Computed values

Q: What does PET-OMat-S (machine-learned potential) give for NbW4Co5 (space group P4/mmm)?
A: The mean atomic volume is 14 A^3/atom.

Q: What does DFT-PBEsol give for InGa3Al4N8 (space group P3m1)?
A: The mean atomic volume is 11 A^3/atom.

Task: estimate the DFT-PBEsol result for SrYMg4Pt2 (space group Amm2) (+2% uniaxial strain along [100]).
Answer: mean atomic volume 23 A^3/atom

Q: What does DFT-PBEsol give for Ba2CuOsO6 (space group I4/m)?
A: The mean atomic volume is 13 A^3/atom.

Q: What does MACE-MPA-0 (machine-learned potential) give for ZrWGe (space group P4/nmm)?
A: The mean atomic volume is 18 A^3/atom.

Q: What does HISS give for NbZrW2C4 (space group P2/m)?
A: The mean atomic volume is 11 A^3/atom.

Task: estimate the DFT-HSE06 result for Co2Pt2Ni3Al7 (space group P4/mmm) (-2% biaxial strain in the (001) plane).
Answer: mean atomic volume 12 A^3/atom

Task: estimate the DFT-PBEsol result for SrAuTeF (space group P4/nmm).
Answer: mean atomic volume 22 A^3/atom

Q: What does DFT-PBEsol give for Mn2CoN (space group P-6m2)?
A: The mean atomic volume is 9 A^3/atom.

Q: What does DFT-HSE06 give for NbNiSi3 (space group Cmmm) (-0.8% uniaxial strain along [001])?
A: The mean atomic volume is 14 A^3/atom.

Q: What does DFT-PBEsol give for CoAl6Ge2 (space group P-6) (-1.5% uniaxial strain along [11-20])?
A: The mean atomic volume is 16 A^3/atom.

Q: What does SevenNet-0 (machine-learned potential) give for BaMoW2Se3 (space group P21/m)?
A: The mean atomic volume is 23 A^3/atom.

Task: estimate the r2SCAN+rVV10 result for C14H14N4O4 (space group P-1) (-1.5% biaxial strain in the (001) plane).
Answer: mean atomic volume 9 A^3/atom
When unstrained C14H14N4O4 (P-1) is measured, the volume is 9.93 Å³/atom (298 K, diffraction).

Task: estimate the DFT-r2SCAN result for HfNb3O8 (space group R-3m) (-2% biaxial strain in the (0001) plane).
Answer: mean atomic volume 10 A^3/atom

Task: estimate the DFT-HSE06 result for ZrPd5Ga (space group P4/mmm).
Answer: mean atomic volume 16 A^3/atom

Q: What does DFT-PBEsol give for TlAg2BiCl6 (space group R-3)?
A: The mean atomic volume is 30 A^3/atom.

Task: estimate the PET-OMAD-S (machine-learned potential) result for SrSnZr2O6 (space group R3).
Answer: mean atomic volume 15 A^3/atom

Q: What does DFT-PBEsol give for KHg4Bi3 (space group P4/mmm) (-1.5% biaxial strain in the (001) plane)?
A: The mean atomic volume is 31 A^3/atom.

Q: What does EAM (force field) give for Co2Pd6Ni (space group Fmmm) (-1.5% biaxial strain in the (001) plane)?
A: The mean atomic volume is 14 A^3/atom.

Q: What does DFT-r2SCAN give for Nb5Al3C (space group P63/mcm)?
A: The mean atomic volume is 16 A^3/atom.

Task: estimate the CHGNet 0.3.0 (machine-learned potential) result for Ba2ScBiN6 (space group P4/mmm).
Answer: mean atomic volume 17 A^3/atom

Q: What does Vashishta (force field) give for high quartz (silica) (-2.4% uniaxial strain along [0001])?
A: The mean atomic volume is 13 A^3/atom.
When unstrained SiO2 (P6222) is measured, the volume is 13.23 Å³/atom (diffraction).

Task: estimate the DFT-r2SCAN result for CoNi5 (space group P-62m).
Answer: mean atomic volume 11 A^3/atom

Task: estimate the WC result for CuZr (space group Pm-3m) (+3% uniaxial strain along [111]).
Answer: mean atomic volume 17 A^3/atom

Task: estimate the DFT-PBEsol result for CdZn2Te3 (space group P3m1).
Answer: mean atomic volume 30 A^3/atom

Q: What does DFT-r2SCAN give for MoMnIrGe (space group F-43m) (remark: doubtful)?
A: The mean atomic volume is 14 A^3/atom.

Task: estimate the WC result for Ba4AsTe3 (space group Pm-3m).
Answer: mean atomic volume 41 A^3/atom

Q: What does DFT-r2SCAN give for Ta3Ni4 (space group I4/mmm) (+2% uniaxial strain along [100])?
A: The mean atomic volume is 14 A^3/atom.

Q: What does WC give for Hg3ZnTe4 (space group Fmm2)?
A: The mean atomic volume is 32 A^3/atom.

Q: What does DFT-PBEsol give for CdCoO2 (space group P4/mmm)?
A: The mean atomic volume is 11 A^3/atom.

Q: What does PET-OMat-S (machine-learned potential) give for ZrTi3Co2Pb2 (space group Pm)?
A: The mean atomic volume is 19 A^3/atom.

Task: estimate the PET-OMat-S (machine-learned potential) result for Ba2SrRuS6 (space group I4/m) (at 4.5 GPa).
Answer: mean atomic volume 24 A^3/atom